chalcopyrite AISe
functional: r²SCAN+rVV10
V/N: 28 A^3/atom
experiment: volume 27.00 Å³/atom (diffraction)

Cs2HgF4 (I4/mmm)
functional: r2SCAN meta-GGA
V/N: 22 A^3/atom

Hg2Cd (I4/mmm)
functional: r²SCAN+rVV10
V/N: 23 A^3/atom

Ba2In3Ga (Cm)
functional: r2SCAN meta-GGA
V/N: 31 A^3/atom

Li4SrTeS2 (R-3m)
functional: HSE06 hybrid DFT
V/N: 21 A^3/atom

CsCuHF5 (Ama2)
functional: r2SCAN meta-GGA
V/N: 16 A^3/atom

Hg2B5O9Cl·H2O (P1)
functional: DFT (PBEsol)
V/N: 11 A^3/atom

CsHg2 (Imma)
functional: r²SCAN+rVV10
V/N: 36 A^3/atom

Ca2YN2 (P-3m1)
functional: optB86b-vdW
V/N: 19 A^3/atom

NaGeTaO5 (C2/c)
functional: HSE06 hybrid DFT
V/N: 13 A^3/atom
experiment: volume 12.75 Å³/atom (diffraction)

Al2Si3C3N2 (R3m)
functional: r2SCAN meta-GGA
V/N: 10 A^3/atom

Te3S (P3_121)
functional: r2SCAN meta-GGA
V/N: 34 A^3/atom

Zn2SnS3 (Pnma)
functional: r2SCAN meta-GGA
V/N: 22 A^3/atom

Ag3BiO3 (I41)
functional: r2SCAN meta-GGA
V/N: 16 A^3/atom
experiment: volume 15.83 Å³/atom (diffraction)

RbSeO2F (Cm)
functional: r2SCAN meta-GGA
V/N: 18 A^3/atom

Cs3PtH3 (P4/mmm)
functional: r²SCAN+rVV10
V/N: 27 A^3/atom

Cs2CaSnO4 (Pca2_1)
functional: r2SCAN meta-GGA
V/N: 22 A^3/atom

LaMgRh2 (Fm-3m)
functional: r2SCAN meta-GGA
V/N: 19 A^3/atom

PbZrCl2 (P-6m2)
functional: r²SCAN+rVV10
V/N: 26 A^3/atom

ScRh2H3 (Imm2)
functional: r2SCAN meta-GGA
V/N: 10 A^3/atom

Lu2Ni4SiP3 (P4mm)
functional: r2SCAN meta-GGA
V/N: 14 A^3/atom

Na3Sc(BO3)2 (P21/c)
functional: r2SCAN meta-GGA
V/N: 11 A^3/atom
experiment: volume 11.13 Å³/atom (153 K, diffraction)

disilver sulfide (Pca2_1)
functional: r2SCAN meta-GGA
V/N: 21 A^3/atom
experiment: Ag2S (P21/c): volume 18.93 Å³/atom (diffraction)

Zr2Ni3Pt3 (P-6m2)
functional: r2SCAN meta-GGA
V/N: 15 A^3/atom